{"formula": "CoB", "sg": "Pnma", "xc": "HSEsol", "a-axis lattice constant [Å]": 4.999, "unit cell dimension b [Å]": 3.040, "unit cell dimension c [Å]": 3.832, "experiment": "a = 5.25, b = 3.042, c = 3.956 Å (powder X-ray diffraction, on the paper's own axes)"}
{"formula": "spinel Sn3N4", "xc": "r2SCANh", "a-axis lattice constant [Å]": 9.001, "experiment": "a = 9.037 Å (γ, spinel)"}
{"formula": "La3Ni", "sg": "Pnma", "xc": "PBE0", "a-axis lattice constant [Å]": 7.154, "unit cell dimension b [Å]": 10.337, "unit cell dimension c [Å]": 6.715}
{"formula": "wittichenite (BiCu3S3)", "xc": "optB88-vdW", "a-axis lattice constant [Å]": 6.739, "unit cell dimension b [Å]": 7.553, "unit cell dimension c [Å]": 10.650, "experiment": "a = 6.716, b = 7.723, c = 10.395 Å (diffraction, on the paper's own axes)"}
{"formula": "xenotime YPO4", "sg": "I41/amd", "xc": "rVV10", "a-axis lattice constant [Å]": 6.944, "unit cell dimension c [Å]": 6.101, "experiment": "a = 6.882, c = 6.018 Å (diffraction)"}
{"formula": "Er", "sg": "P63/mmc", "xc": "HSEsol", "a-axis lattice constant [Å]": 3.533, "unit cell dimension c [Å]": 5.641, "experiment": "a = 3.559, c = 5.587 Å (α, hcp)"}
{"formula": "K3NaSn3Se8", "sg": "P4/nbm", "xc": "r2SCAN+D3", "a-axis lattice constant [Å]": 8.103, "unit cell dimension c [Å]": 13.695}
{"formula": "η-TiNi3", "sg": "P63/mmc", "xc": "PBE", "a-axis lattice constant [Å]": 5.109, "unit cell dimension c [Å]": 8.332, "experiment": "a = 5.09, c = 8.29 Å (DO24)"}
{"formula": "double perovskite Ba2MgWO6", "sg": "Fm-3m", "xc": "rVV10", "a-axis lattice constant [Å]": 8.187, "experiment": "a = 8.108 Å (diffraction)"}
{"formula": "C15 LaRh2", "sg": "Fd-3m", "xc": "optB88-vdW", "a-axis lattice constant [Å]": 7.693, "experiment": "a = 7.646 Å (C15, X-ray diffraction)"}
{"formula": "Ba5(BO3)3F", "sg": "Pnma", "xc": "revPBE", "a-axis lattice constant [Å]": 7.839, "unit cell dimension b [Å]": 15.253, "unit cell dimension c [Å]": 10.428, "experiment": "a = 7.608, b = 14.83, c = 10.287 Å (293 K, diffraction, on the paper's own axes)"}
{"formula": "MgCr2O4", "sg": "Fd-3m", "xc": "AM05", "a-axis lattice constant [Å]": 8.299, "experiment": "a = 8.333 Å (picrochromite, spinel, 299 K, X-ray diffraction)"}
{"formula": "cubic TiC", "xc": "LDA", "a-axis lattice constant [Å]": 4.261, "experiment": "a = 4.33 Å"}
{"formula": "CeCu2Si2", "sg": "I4/mmm", "xc": "HSEsol", "a-axis lattice constant [Å]": 4.065, "unit cell dimension c [Å]": 9.854, "experiment": "a = 4.1, c = 9.94 Å (ThCr2Si2 type)"}
{"formula": "orthorhombic Al2W3O12", "xc": "BEEF-vdW", "a-axis lattice constant [Å]": 12.796, "unit cell dimension b [Å]": 9.186, "unit cell dimension c [Å]": 9.267}
{"formula": "Ag2Nb(S2)(P2S6)", "sg": "Pnma", "xc": "optB86b-vdW", "a-axis lattice constant [Å]": 12.160, "unit cell dimension b [Å]": 26.658, "unit cell dimension c [Å]": 6.750, "experiment": "a = 12.219, b = 26.372, c = 6.752 Å (diffraction, on the paper's own axes)"}
{"formula": "half-Heusler YNiSb", "xc": "r2SCAN0", "a-axis lattice constant [Å]": 6.303, "experiment": "a = 6.312 Å (diffraction)"}
{"formula": "bromellite (BeO)", "xc": "r2SCAN", "a-axis lattice constant [Å]": 2.695, "unit cell dimension c [Å]": 4.375, "experiment": "a = 2.698, c = 4.377 Å (bromellite (zincite type), 299 K, X-ray diffraction)"}
{"formula": "CdI2-type CoI2", "xc": "PBEsol", "a-axis lattice constant [Å]": 3.798, "experiment": "a = 3.968, c = 6.663 Å (CdI2 type)"}
{"formula": "CsAg5Te3", "sg": "P42/mnm", "xc": "B3LYP", "a-axis lattice constant [Å]": 15.371, "unit cell dimension c [Å]": 4.848, "experiment": "a = 14.67, c = 4.6 Å"}
{"formula": "beta-GeS2", "xc": "HSE06", "remark": "it relaxed far from the starting structure", "a-axis lattice constant [Å]": 6.819, "unit cell dimension b [Å]": 16.422, "unit cell dimension c [Å]": 13.400, "lattice angle β [degrees]": 91.76, "experiment": "a = 6.695, b = 16.037, c = 11.423 Å (monoclinic layered, single crystal, 300 K, single-crystal X-ray diffraction, on the paper's own axes)"}
{"formula": "CsTmCdTe3", "sg": "Cmcm", "xc": "AM05", "a-axis lattice constant [Å]": 4.442, "unit cell dimension b [Å]": 17.219, "unit cell dimension c [Å]": 11.605, "experiment": "a = 4.457, b = 16.824, c = 11.696 Å (293 K, diffraction, on the paper's own axes)"}
{"formula": "Tl2Te", "sg": "C2/c", "xc": "r2SCAN+D4", "a-axis lattice constant [Å]": 15.905, "unit cell dimension b [Å]": 9.065, "unit cell dimension c [Å]": 31.564, "lattice angle β [degrees]": 100.29}
{"formula": "antifluorite Rb2S", "sg": "Fm-3m", "xc": "vdW-DF3-opt2", "a-axis lattice constant [Å]": 7.690, "experiment": "a = 7.65 Å"}
{"formula": "RbAuI3", "sg": "C2/m", "xc": "BLYP", "remark": "it relaxed far from the starting structure", "a-axis lattice constant [Å]": 13.529, "unit cell dimension b [Å]": 8.426, "unit cell dimension c [Å]": 9.935, "lattice angle β [degrees]": 110.08, "experiment": "a = 13.447, b = 7.873, c = 8.767 Å (single crystal, 200 K, single-crystal X-ray diffraction, on the paper's own axes)"}
{"formula": "β-LiGaO2", "xc": "r2SCANh", "a-axis lattice constant [Å]": 5.383, "unit cell dimension b [Å]": 6.334, "unit cell dimension c [Å]": 4.992, "experiment": "a = 5.402, b = 6.372, c = 5.007 Å (orthorhombic wurtzite-like, 300 K, Pna21 setting, on the paper's own axes)"}
{"formula": "tetragonal BaC2", "sg": "I4/mmm", "xc": "r2SCANh", "a-axis lattice constant [Å]": 4.375, "unit cell dimension c [Å]": 7.234, "experiment": "a = 4.4, c = 7.06 Å (C11 type)"}
{"formula": "chalcopyrite CdGeAs2", "xc": "revPBE", "a-axis lattice constant [Å]": 6.103, "unit cell dimension c [Å]": 11.560, "experiment": "a = 5.943, c = 11.217 Å (tetragonal)"}
{"formula": "CrSb2", "sg": "Pnnm", "xc": "PBE", "a-axis lattice constant [Å]": 6.039, "unit cell dimension b [Å]": 6.908, "experiment": "a = 6.027, b = 6.874, c = 3.272 Å (diffraction, on the paper's own axes)"}
{"formula": "Ba2BiInSe5", "sg": "Cmc21", "xc": "rev-vdW-DF2", "a-axis lattice constant [Å]": 4.341, "unit cell dimension b [Å]": 19.143, "unit cell dimension c [Å]": 13.185, "experiment": "a = 4.328, b = 19.117, c = 13.181 Å (293 K, diffraction, on the paper's own axes)"}
{"formula": "rhombohedral GaF3", "xc": "BLYP", "a-axis lattice constant [Å]": 5.198, "unit cell dimension c [Å]": 13.315, "experiment": "a = 5.012, c = 12.99 Å (293 K, diffraction)"}
{"formula": "spinel ZnCr2O4", "xc": "optB86b-vdW", "a-axis lattice constant [Å]": 8.324, "experiment": "a = 8.313 Å (spinel)"}